First-principles data

With PBEsol, we obtain for the (10-10) surface of HfN (P6_3/mmc, No. 194) (film thickness 8.1 Å) a surface energy per unit area of 2.44 J m⁻².

Calculations on the (110) surface of MgNi2Ga (Fm-3m, No. 225) (film thickness 8.3 Å) with LDA yield a vacuum work function of 4.48 eV.

With PBE, we obtain for a slab cut parallel to the (110) plane of YCu (about 7 Å thick, with zirconium in place of the outermost yttrium) a vacuum work function of 3.75 eV.

Calculations on Cd3ZnS4 (P-43m, No. 215) with LDA yield an a-axis lattice constant of 5.656 Å.

Calculations on a nanosheet of Cd3Br4Cl2 (P-1, No. 2) (1L) with HSE06@PBE yield a theoretical minimum direct band gap of 4.663 eV.

With HSE03, we obtain for the (11-20) surface of GeC5 (P3m1, No. 156) (film thickness 8.3 Å) an electron affinity χ of 4.17 eV.

Calculations on a nanosheet of TaS2 with RPBE (remark: doubtful) yield a D(E) averaged from about 0.4 eV below to about 0.4 eV above EF of 0.614 states/eV per atom.

With r2SCAN, we obtain for W2Mo2S7Te (P3m1, No. 156) a theoretical largest gap near EF of 0.320 eV and a theoretical E_LUMO − E_HOMO of 0.320 eV.

Calculations on AgSbO3 (R-3c) with PBE0 yield a theoretical bandgap energy of 1.27 eV. Experiment gives AgSbO3 (phase not stated) a band gap of 2.58 eV.

Calculations on the (110) surface of PtCuO2 (Pmna, No. 53) (film thickness 9.9 Å) with r2SCAN (remark: doubtful: it includes the strain energy of another functional's geometry) yield a surface energy per unit area of 1.45 J m⁻².

With PBEsol+D3(BJ), we obtain for the (110) surface of fcc Al (film thickness 17.0 Å) a vacuum work function of 4.06 eV. Experiment gives it a work function of 4.28 eV (fcc, (110) face).

Calculations on the (110) surface of W6Mo (C2/m, No. 12) (film thickness 13.0 Å) with EAM (force field) yield a surface energy per unit area of 2.82 J m⁻².

With PBEsol, we obtain for the (11-20) surface of LiRh (P-6m2, No. 187) (film thickness 3.9 Å) (remark: doubtful) a D(E) averaged from about 0.2 eV below to about 0.2 eV above EF of 1.252 states/eV per atom.

With MACE-MPA-0 (machine-learned potential), we obtain for Mg2CdZn3O6 (Pmmm) (remark: doubtful: the cell and its end members may not have kept one structure) an excess enthalpy over a mechanical mixture of Pmmm MgZnO2 and Pmmm CdZnO2 of 31.39 meV atom⁻¹.

With r2SCAN, we obtain for HP3-SiS2 a volume of 22.4 Å3/atom. Experimentally, SiS2 (I-42d) has a volume of 21.34 Å³/atom (diffraction).

With LDA, we obtain for the neutral point defect V_{S} (site 2 of 3) in WMoS3Se (P3m1, No. 156) (supercell size: 24 atoms) a theoretical E_LUMO − E_HOMO of 0.181 eV.

Calculations on the (11-20) surface of CuAlNCl (P3m1, No. 156) (film thickness 9.7 Å) with PBE yield a ⟨dNN⟩ of 1.979 Å, an extent of the slab's atomic coordinates along the surface normal of 9.728 Å and a smallest interatomic separation of 1.777 Å.

With PBEsol, we obtain for the (110) surface of HfCu (Pm-3m, No. 221) (film thickness 11.3 Å) a surface energy per unit area of 1.90 J m⁻².

With PBEsol+D3(BJ), we obtain for the (11-20) surface of Cd3SSeTe (P3m1, No. 156) (film thickness 4.4 Å) an electron affinity χ of 3.81 eV.

With r2SCAN, we obtain for the (100) surface of Cs2S3 (Cmc2_1, No. 36) (film thickness 11.4 Å) an electron affinity χ of 2.49 eV.

With HSE06+D3(BJ), we obtain for InS (P-6m2, No. 187) a theoretical bandgap energy of 1.63 eV. Experiment gives InS (Pnnm) a band gap of 1.9 eV (single crystal, 300 K, optical measurements).

Calculations on Zr5Al2C3 (R-3m, No. 166) with PBEsol yield an E_f of -0.77 eV/atom.

With PBEsol, we obtain for V6IrCo (Pm-3, No. 200) a D(E) averaged from about 0.4 eV below to about 0.4 eV above EF of 0.908 states/eV per atom.

With PBE, we obtain for a nanosheet of TaW2S6 a D(E) averaged from about 0.4 eV below to about 0.4 eV above EF of 0.348 states/eV per atom.